crystal & space group & system & method & remark & result & expt. \\
\hline
Pd3Pt2Ni3 & R3m & spins alternating (11-20) planes & rMS-RPBEl & doubtful: it includes the strain energy of another functional's geometry & energy relative to the ferromagnetic start 111.0 meV per Ni atom & - \\
AlPd6Te & P4/mmm & on the lattice of ScPd6Te & DFT-r2SCAN & - & bulk modulus 129 GPa & - \\
monoclinic WO3 & P21/c & +1.5% biaxial strain in the (010) plane & DFT-r2SCAN & doubtful & hole mass (harmonic mean over directions) 1.588 m_e & - \\
CoPt3 & P4/nmm & - & r²SCAN+rVV10 & - & net magnetic moment 0.71 μB/atom & Co0.25Pt0.75 (Pm-3m): saturation moment per atom = 0.7 μB \\
HgCu5 & P4/mmm & - & DFT-PBEsol & - & volume 12.8 Å³/atom & - \\
LaNi4Al2 & I4/mmm & - & DFT-r2SCAN & - & density 7.055 g/cm³; mean distance to the nearest neighbour 2.511 Å; lattice constant a 6.219 Å; lattice constant c 5.205 Å; mean distance from the Ni site to its 9 nearest neighbours 2.610 Å & - \\
TiW2Mn & P4/nmm & - & DFT-PBEsol & - & reflectance at 589 nm 59.38 %; refractive index at 589 nm 4.178; refractive index at 193 nm 1.075 & - \\
CH3F & P21/c & at 2 GPa & r²SCAN+D3(BJ) & doubtful: the cells may differ in a second way, such as a distortion that only some of them made, so their differences needn't come from the stated change & hole mass (harmonic mean over directions) 2.049 m_e & - \\
BaTiH4 & R-3m & - & DFT-PBEsol & - & density 4.672 g/cm³; mean distance to the nearest neighbour 2.002 Å; lattice constant a 3.444 Å; lattice constant c 19.65 Å; mean distance from the Ba site to its 8 nearest neighbours 2.552 Å & - \\
TaGa2O4 & Imma & - & DFT-r2SCAN & - & formation energy -1.83 eV/atom & - \\
PtPd5 & P-62m & - & MACE-MPA-0 (machine-learned potential) & - & formation energy 0.01 eV/atom & - \\
SiSe2 & Ibam & +1.5% uniaxial strain along [100], other dimensions held & HSE06+D3 & - & mean distance to the nearest neighbour 2.275 Å; shortest distance from Si to its first shell of neighbours 2.275 Å; longest distance from Si to its first shell of neighbours 2.275 Å & - \\
C7H8N4S & P21 & - & HSE06+D3 & - & lattice constant a 4.366 Å; lattice constant b 5.366 Å; lattice constant c 17.30 Å; density 1.479 g/cm³; mean distance to the nearest neighbour 1.188 Å; β of the conventional cell 93.14 ° & - \\
Cu3Pd3C2 & R32 & - & DFT-PBEsol & - & formation energy 0.35 eV/atom & - \\
anorpiment (As2S3) & P-1 & at 2 GPa & r²SCAN+D3(BJ) & - & calculated band gap 1.83 eV & As2S3 (amorphous) at ambient pressure: optical gap = 2.28 eV (300 K, photon energy where absorption coefficient is 100 cm-1, optical absorption) \\
TiPt3 & Pmmn & - & MS0 & doubtful: it includes the strain energy of another functional's geometry & formation energy -0.93 eV/atom & - \\